First-principles data

graphite (C) (space group P63/mmc), sheet, 1 layer by rVV10 => cleavage energy 0.4 J/m²
MoSSe (space group P63mc), sheet, 2 layers by PBE+D3(BJ) (remark: doubtful) => electron affinity 4.9 eV
ZnSiN2 (zinc silicon nitride) (space group R3m, #160), (11-20)-oriented surface, 6.2 Å thick film by DFT (PBE) => surface energy 1.0 J/m²
InGaS3 (space group C2/m), (110) surface, 11.0 Å film by hybrid DFT (HSE06) => computed band gap 1.1 eV; vs observed: bulk InGaS3 (P61): band gap 2.73 eV (imaging spectroscopic ellipsometry)
BaSrSi4 (space group C2221, #20), (110)-oriented surface, 20.0 Å thick film by DFT (r2SCAN) => mean distance to the nearest neighbour 2.667 Å, distance between the film's outermost nuclei 18.50 Å, shortest distance between two atoms 2.278 Å
InGa2PAs2 (space group Imm2, #44), (100)-oriented surface, 8.1 Å thick film by WC => ionization energy 5.1 eV
Cd2SnO4 (space group Pbam), (010) surface, 10.0 Å film by PBE+D3(BJ) (remark: doubtful: it includes the strain energy of another functional's geometry) => surface energy 1.2 J/m²
AlAs (aluminum arsenide), thin film exposing the (001) face, slab thickness of about 8 Å by DFT (PBEsol) => computed band gap 0.0 eV
MgCdZn6O8 (space group Cm, #8) by DFT (PBEsol) => electron effective mass 0.14 electron masses
Mg2CdZnO4 (space group R3m, #160) by DFT (PBE) => elastic constant C13 86.30 GPa, elastic constant C33 283.0 GPa, elastic constant C44 61.84 GPa
MgZnSe2 (space group R3m, #160), (11-20)-oriented surface, 6.1 Å thick film by RPBE => ionization energy 5.8 eV
Ag2O3 (space group Fdd2) by DFT (PBEsol) => volume 12 Å³ per atom; vs observed: volume 12.36 Å³/atom (diffraction)